DFT results

vanadium monoxide [Pmmn] was studied in r²SCAN linear response, where its magnon speed by linear response equals 92.9 km/s.

Within r²SCAN+U, manganese(II) oxide [Cmmm] is found to have an energy of formation of -1.92 eV/atom. In the lab, MnO (Fm-3m) shows a formation enthalpy of -385.2 kJ/mol (powder, tabulated thermochemical value).

Be3Al2P4 [I-42m] was studied in r²SCAN, where its net moment equals 0.00 μB/atom.

NaSnN [P63mc] was studied in r²SCAN+rVV10, where its density equals 4.96 g/cm³ and its cohesive energy equals 3.34 eV/atom.

beta-sodium metavanadate [Pnma] was studied in r²SCAN+rVV10, where its energy of formation equals -2.51 eV/atom. Measurements on NaVO3 (C2/c) find a formation enthalpy of -1145.8 kJ/mol (298 K).

indium oxyiodide [Pmmn] was studied in r²SCAN+rVV10, where its volume equals 24.1 Å³/atom.

KCaZr2F11 [P-1] was studied in r²SCAN, where its density equals 3.14 g/cm³ and its cohesive energy equals 5.58 eV/atom.

Within PBE, BaZnSi [P63/mmc] is found to have a density of 4.71 g/cm³, an energy above competing phases of -41 meV/atom, a cohesive energy of 2.91 eV/atom and a states at Fermi level of 0.283 per eV per atom.

Within HSE06, ordered K0.5Li0.5ClO4 [P-3] is found to have a volume of 14.5 Å³/atom.

Within PBE, MgTiN2 [Pnma] is found to have a volume of 11.7 Å³/atom.

TaTcSi [Pnma] was studied in PBE, where its volume equals 15.2 Å³/atom.

PdRu(SO4)3 [P-1] was studied in r²SCAN, where its largest atomic moment equals 1.38 μB, its magnetisation equals 0.00 T and its lead of parallel spins over the best other order equals -13 meV per magnetic atom.

PtSnBr6 [R3] was studied in r²SCAN+rVV10, where its volume equals 30.5 Å³/atom.

Na2AuP [Cmcm] was studied in PBE, where its energy of formation equals -0.49 eV/atom.

ScMnH8 [P-4] (no spin) was studied in r²SCAN, where its energy of formation equals 0.08 eV/atom.

Within r²SCAN+rVV10, monoclinic Cu2GeS3 [Cc] is found to have an energy of formation of -0.41 eV/atom. In the lab, Cu2GeS3 (Cc) shows a formation enthalpy of -226 kJ/mol (298 K, EMF).

Ti2CP [P63/mmc] was studied in PBE, where its energy of formation equals -1.02 eV/atom.

V5B2P [I4/mcm] was studied in PBE, where its density equals 5.86 g/cm³, its energy above competing phases equals -94 meV/atom, its cohesive energy equals 6.22 eV/atom and its states at Fermi level equals 0.30 per eV per atom.

TlAg2I3 [P-4m2] was studied in r²SCAN+rVV10, where its density equals 6.31 g/cm³, its energy above competing phases equals 35 meV/atom and its cohesive energy equals 2.57 eV/atom.

ordered GaSb0.5As0.5 [I-42d] was studied in r²SCANh, where its net moment equals 0.00 μB/atom.

Within r²SCAN, IrZn2In [Fm-3m] is found to have an energy of formation of 0.01 eV/atom.

BaSrCu5O8 [Pmmm] was studied in r²SCAN, where its energy of formation equals -1.34 eV/atom.

Li2Y2MoO5 [C2/c] was studied in r²SCAN+U, where its energy of formation equals -2.75 eV/atom.

YbNiH5 [Immm] was studied in r²SCAN, where its volume equals 7.8 Å³/atom.

Within r²SCAN+D4, CPNBr2 [Pnma] is found to have an energy of formation of 0.10 eV/atom.

Within r²SCAN, ThIrPd [I4/mmm] is found to have a volume of 20.6 Å³/atom.

Within r²SCAN, Rb3ZnP2H [Cm] is found to have a volume of 36.7 Å³/atom.

Within r²SCAN, lithium zinc phosphide [F-43m] is found to have a volume of 15.2 Å³/atom. When LiZnP (F-43m) is measured, the volume is 16.08 Å³/atom (diffraction).

Within PBE, VSiSb [P4/nmm] is found to have a volume of 16.6 Å³/atom.

Within HSE06, cadmium germanium phosphide chalcopyrite is found to have a calculated band gap of 1.75 eV. Experimentally, CdGeP2 (I-42d) has a band gap of 1.72 eV (chalcopyrite).

Within PBE, TiFe6Co3 [P4/mmm] is found to have an energy of formation of -0.11 eV/atom.

Within PBE, VCr6Al [P4/mmm] is found to have a largest atomic moment of 1.22 μB, a magnetisation of 0.30 T and a size of the spin polarisation at Fermi level of 31 %.